crystal	symmetry	case	method	remark	result	observed
Ru2Al3	I4/mmm	-	r²SCAN	-	cell length a 3.0771 Å; c lattice constant 14.286 Å	-
wz-GaN:Zn,Nb with 8.33% Zn and 4.17% Nb as percentages of all cation sites	-	zero pressure, one Ga42Zn4Nb2N48 SQS	HSE	not checked against measurements	cell length a 3.204 Å; c-axis lattice constant 5.196 Å	-
polar orthorhombic (Pca21) HfO2 with Tm on 12.5% of the cation sites and compensating vacancies on 3.12% of the O sites	-	zero pressure, one Hf28Tm4O62 SQS	GGA-PBEsol	not checked against measurements	cell length a 5.234 Å; b-axis length 5.050 Å; c-axis lattice constant 5.098 Å	-
MgOs3B4	Cmcm, No. 63	lattice constants a < c < b	r²SCAN	-	cell length a 2.910 Å; b-axis length 11.854 Å; c lattice constant 9.739 Å	a = 2.913, b = 11.859, c = 9.758 Å (diffraction, on the paper's own axes)